Compound; Space group; experiment; Functional; Remark; Result
InZrF5; P21/c; -; r2SCAN; -; "average net Bader charge per In atom 0.94 e; average net Bader charge per Zr atom 2.91 e; average net Bader charge per F atom -0.77 e"
Cu2Ta4O11; C2/c; -; r2SCAN; -; bulk modulus 195 GPa
AgBiMo2O8; I-4m2; -; HSE06; -; "calculated smallest direct gap 3.45 eV; calculated Eg (with SOC) 2.94 eV; calculated SOC-corrected minimum direct gap 3.03 eV"
La2NiRu2; Immm; -; r2SCAN; metallic, and in good metals electrons carry most of the heat; "K/G 4.29; speed of sound (longitudinal) 4.00 km/s; transverse speed of sound 1.69 km/s; Debye-averaged speed of sound 1.91 km/s; Debye temperature (ΘD) 206 K; minimum lattice thermal conductivity 0.54 W/m-K"
K2AlF5; P4/mmm; -; r2SCAN; -; "elastic constant C11 53.9 GPa; elastic constant C12 5.4 GPa; elastic constant C13 17.8 GPa; elastic constant C33 119 GPa; elastic constant C44 15.9 GPa; elastic constant C66 8.4 GPa"
TlAsS2O8; R-3; -; r2SCAN; -; "electron DOS mass mde 5.9 m_0; Nc at 300 K 3.6e+20 per cm³; energy separation to the next conduction band 0.00 eV; hole effective mass 2.2 m_0; density of states effective mass of holes 2.0 m_0; Nv at 300 K 7.1e+19 per cm³"
RhBi3Te; P21/m; -; r2SCAN+rVV10; -; "bare plasma frequency ωpl 2.89 eV; root-mean-square Fermi velocity 4.26 ×10⁵ m/s; electrical resistivity times electron MFP 27.2 ×10⁻¹⁶ Ω m²; smallest intraband plasma frequency 2.07 eV; ωp,max 3.55 eV; resistivity × MFP along the best axis 18.8 ×10⁻¹⁶ Ω m²"
SrZrPt2Ga2; P-3m1; -; r2SCAN; -; "unsigned quadrupole coupling constant (QCC) of Zr 12.9 MHz; maximum zirconium nuclear quadrupole resonance (NQR) frequency 3.88 MHz; electric field gradient Vzz at Ga 14.0 ×10²¹ V/m²; asymmetry parameter of the electric field gradient at Ga 0.00; unsigned quadrupole coupling constant (QCC) of Ga 57.7 MHz; maximum gallium nuclear quadrupole resonance (NQR) frequency 28.8 MHz"
BaLaGa3O7; Cmm2; -; HSE06; -; "calculated smallest direct gap 5.12 eV; calculated Eg (with SOC) 5.11 eV"
YbPuSi2O7; C2; -; r2SCAN; -; ΔHf -3.31 eV/atom
MgPd9Zn2; P4/mmm; -; r2SCAN; -; "ε2 at 3 eV excluding the intraband (Drude) term 9.8; ε2 at 5 eV excluding the intraband (Drude) term 5.0"
Sm2Ni3Si5; Ibam; -; r2SCAN; -; average interband ε₂ between 800 and 2500 nm 37
CoRhPt2; P4/mmm; -; r2SCAN; -; ΔHf -0.10 eV/atom
CaAlGe; P-6m2; -; r2SCAN; -; "average net Bader charge per Ca atom 1.36 e; average net Bader charge per Al atom 1.12 e; average net Bader charge per Ge atom -2.49 e"
LuTeAt; Pmmn; -; r2SCAN shifted to the HSE06 gap+SOC; -; "refractive index n along [100] at λ = 589 nm 3.12; refractive index at 589 nm for light polarized along b 3.19; refractive index for 589 nm light polarised parallel to the c-axis 2.77"
Hf3PN6; Cmc21; -; r2SCAN; -; "real part of the dielectric function at 633 nm 5.0; imaginary part of the relative permittivity at 633 nm 1.4"
LaRhIrSnP; P4/nmm; -; r2SCAN; -; resistivity × MFP, worst axis 44.3 ×10⁻¹⁶ Ω m²
Ti4FeNi; F-43m; -; r2SCAN; -; cell volume per atom 15.0 Å3/atom
C20H14N4; P-1; volume 10.10 Å³/atom (150 K, diffraction); r2SCAN+rVV10; -; cell volume per atom 9.5 Å3/atom
Ca2PbHgCl8; P2/m; -; r2SCAN+SOC; -; "spin-orbit-induced spin splitting in the valence band 0.00 meV; spin-splitting parameter α of the valence band 0.00 eV Å; conduction-band spin splitting Δc 0.00 meV; spin-splitting parameter α of the conduction band 0.00 eV Å"
C16H24Cl2N2O4; P-1; -; r2SCAN+rVV10; -; ΔHf -0.30 eV/atom
Sr6Ag5Au; Cmmm; -; r2SCAN; -; "ε2 at 0.5 eV excluding the intraband (Drude) term 6.4; ε2 at 0.75 eV excluding the intraband (Drude) term 2.4; ε2 at 1 eV excluding the intraband (Drude) term 2.5; ε2 at 1.25 eV excluding the intraband (Drude) term 2.7; ε2 at 1.5 eV excluding the intraband (Drude) term 3.7; ε2 at 2 eV excluding the intraband (Drude) term 7.4"
PdSiSe3; C2/m; -; r2SCAN+rVV10; -; "modulus of rigidity (G) 12.5 GPa; Young's modulus (Y) 32.4 GPa; Poisson ratio 0.29; ρ 5.17 g/cm^3; bulk modulus −V(∂P/∂V) 21.4 GPa; A^U 4.9"
CuNi2Ti3(PO4)6; P1; -; r2SCAN+U; -; ΔHf -2.47 eV/atom